DFT results

Sr2WO5 (Pnma) | r2SCANh (remark: without LO-TO splitting) | highest zone-center phonon: 889 cm-1
monoclinic ScCr2Nb3O12 (P2/c, no. 13) | PBEsol+U (remark: without LO-TO splitting) | highest zone-center phonon: 824 cm-1
ScGaO3 (Pna21) | r²SCAN (remark: without LO-TO splitting) | highest zone-center phonon: 783 cm-1
rhombohedral Sc6WO12 (R-3, no. 148) | r²SCAN (remark: without LO-TO splitting) | highest zone-center phonon: 840 cm-1
rhombohedral ordered Na2.5Li0.5AlF6 (R3, no. 146) | r²SCAN (remark: without LO-TO splitting) | highest zone-center phonon: 681 cm-1
rhombohedral CuSiAsS (R3m, no. 160) | r2SCANh (remark: without LO-TO splitting) | highest zone-center phonon: 575 cm-1
monoclinic ordered Hf0.3Ti0.7O2 (P2/c, no. 13) | HSE (remark: without LO-TO splitting) | highest zone-center phonon: 870 cm-1
Sr2Zr7O16 (P-1) | r²SCAN (remark: without LO-TO splitting) | highest zone-center phonon: 745 cm-1
hexagonal Ba3GeO (P63/m, no. 176) | HSEsol (remark: without LO-TO splitting) | highest zone-center phonon: 376 cm-1
cubic strontium pyrotantalate (Fd-3m, no. 227) | PBE0 (remark: without LO-TO splitting) | highest zone-center phonon: 878 cm-1
triclinic La9Sc7O24 (P-1, no. 2) | r²SCAN (remark: without LO-TO splitting) | highest zone-center phonon: 664 cm-1
monoclinic Ge4Si5O18 (C2, no. 5) | r²SCAN (remark: without LO-TO splitting) | highest zone-center phonon: 1209 cm-1
MnSi4P5 (P1) | r²SCAN (remark: without LO-TO splitting) | highest zone-center phonon: 529 cm-1
orthorhombic NaCaBrCl4 (Pnma, no. 62) | HSEsol (remark: without LO-TO splitting) | highest zone-center phonon: 302 cm-1
trigonal SrPrIO6 (P-31c, no. 163) | r2SCAN0 (remark: without LO-TO splitting) | highest zone-center phonon: 753 cm-1
tetragonal NbWO5 (P4/n, no. 85) | r2SCAN+U (remark: without LO-TO splitting) | highest zone-center phonon: 937 cm-1
orthorhombic TiO(SeO3) (P212121, no. 19) | r2SCAN+rVV10 (remark: without LO-TO splitting) | highest zone-center phonon: 875 cm-1
cubic Tb3Cu3Sb4 (I-43d, no. 220) | r²SCAN (remark: without LO-TO splitting) | highest zone-center phonon: 205 cm-1
KHI2 (Immm) | r2SCANh (remark: without LO-TO splitting) | highest zone-center phonon: 596 cm-1
CuCo4InSe8 (F-43m) | r²SCAN (remark: without LO-TO splitting) | highest zone-center phonon: 293 cm-1
tetragonal BiCdSiS4 (P4/nnc, no. 126) | r²SCAN (remark: without LO-TO splitting) | highest zone-center phonon: 533 cm-1
monoclinic tantalum oxide phosphate (Cc, no. 9) | r²SCAN (remark: without LO-TO splitting) | highest zone-center phonon: 1171 cm-1
orthorhombic vanadium dioxide fluoride (Cmm2, no. 35) | r2SCAN+U (remark: without LO-TO splitting) | highest zone-center phonon: 1065 cm-1
Bi2MoO6 (Aea2) | HSE (remark: without LO-TO splitting) | highest zone-center phonon: 983 cm-1 [experiment: Bi2MoO6 (gamma, Pca21): highest zone-centre phonon = 853 cm⁻¹ (powder, Raman)]
hexagonal SrBe3O4 (P-62c, no. 190) | r²SCAN (remark: without LO-TO splitting) | highest zone-center phonon: 1004 cm-1
trigonal LaNb7O19 (P321, no. 150) | r2SCANh (remark: without LO-TO splitting) | highest zone-center phonon: 1000 cm-1
3R-copper scandium oxide | r2SCAN+U (remark: without LO-TO splitting) | highest zone-center phonon: 693 cm-1
orthorhombic MnTiO4 (Cmmm, no. 65) | r²SCAN (remark: without LO-TO splitting) | highest zone-center phonon: 805 cm-1
BaRe2O8 (I-4) | r²SCAN (remark: without LO-TO splitting) | highest zone-center phonon: 1005 cm-1
triclinic Li4Al2Ti5Nb4O25 (P1, no. 1) | r²SCAN (remark: without LO-TO splitting) | highest zone-center phonon: 1003 cm-1
InSi2P (Pmn21) | r2SCAN+rVV10 (remark: without LO-TO splitting) | highest zone-center phonon: 497 cm-1
monoclinic TiV2O7 (Cc, no. 9) | r2SCAN+U+rVV10 (remark: without LO-TO splitting) | highest zone-center phonon: 1056 cm-1